{"compound": "HgIn4As4Se", "space_group": "R3m, No. 160", "system": "start: HSE06", "method": "GW (G0W0@HSE06)", "calculated band gap [eV]": 0.5}
{"compound": "Bi2Si3O9", "space_group": "P63/m", "method": "DD-r2SCANH with spin-orbit coupling", "calculated band gap [eV]": 6.2}
{"compound": "ordered Sr1.25Ca0.75Si", "space_group": "Pm, No. 6", "method": "HSE06", "calculated band gap [eV]": 0.8}
{"compound": "CdGaSbTe", "space_group": "R3m, No. 160", "method": "HSE06", "calculated band gap [eV]": 0.6}
{"compound": "HgTi8Sn7F48", "space_group": "Fm-3m, No. 225", "method": "PBE0", "calculated band gap [eV]": 4.4}
{"compound": "La2Pd6B", "space_group": "Fm-3m, No. 225", "method": "r2SCAN", "calculated band gap [eV]": 0.0}
{"compound": "Sr2InGe", "space_group": "P21/m, No. 11", "method": "HSE06", "calculated band gap [eV]": 0.0}
{"compound": "In2Se5", "space_group": "C2/m", "method": "HSE06", "calculated band gap [eV]": 1.5}
{"compound": "Ga(SH)S", "space_group": "Pca21, No. 29", "method": "HSE06", "calculated band gap [eV]": 3.5}
{"compound": "Sc3AsTe3", "space_group": "I4132", "method": "HSE06", "calculated band gap [eV]": 0.0}
{"compound": "Sr2Rh3Cu", "space_group": "R-3m, No. 166", "method": "r2SCAN", "calculated band gap [eV]": 0.0}
{"compound": "fluorite-type radium difluoride", "method": "HSE06", "calculated band gap [eV]": 7.9}
{"compound": "Tl2MgCl8", "space_group": "C2/m", "method": "HSE06", "calculated band gap [eV]": 3.0}
{"compound": "barium orthothiosilicate (Ba2SiS4)", "space_group": "Pnma, No. 62", "method": "G0W0 with spin-orbit coupling", "calculated band gap [eV]": 4.9}
{"compound": "MnBe8Si7As12P4", "space_group": "P1, No. 1", "method": "HSE06", "calculated band gap [eV]": 0.0}
{"compound": "BeHgSi2P4", "space_group": "I-4", "method": "HSE06", "calculated band gap [eV]": 1.9}
{"compound": "zinc orthosilicate phase III", "method": "HSE06", "calculated band gap [eV]": 4.7, "measured": "Zn2SiO4 (willemite, R-3): band gap 5.4 eV"}
{"compound": "Ti2SnO6", "space_group": "P42/mnm, No. 136", "method": "HSE06", "calculated band gap [eV]": 3.3}
{"compound": "GaAl3O6", "space_group": "R-3", "method": "DD-RSH-CAM with spin-orbit coupling", "calculated band gap [eV]": 8.7, "measured": "GaAl3O6 (alloy, R-3c): band gap 7.88 eV (film, XPS energy-loss onset)"}
{"compound": "BaAl2O4", "space_group": "P6322", "method": "HSE06", "calculated band gap [eV]": 5.6, "measured": "BaAl2O4 (P63): band gap 5.8 eV (approximate)"}
{"compound": "PbGe2I6", "space_group": "P-31m, No. 162", "method": "G0W0 with spin-orbit coupling", "calculated band gap [eV]": 2.6}
{"compound": "Ti6PtBi", "space_group": "Pm-3, No. 200", "method": "r2SCAN", "calculated band gap [eV]": 0.0}
{"compound": "Na2PdSe2", "space_group": "Cmc21, No. 36", "system": "start: r²SCAN", "method": "GW (G0W0@r2SCAN)", "calculated band gap [eV]": 1.8}
{"compound": "Sr2OsH6", "space_group": "Fm-3m, No. 225", "method": "DD-r2SCANH with spin-orbit coupling", "calculated band gap [eV]": 4.4}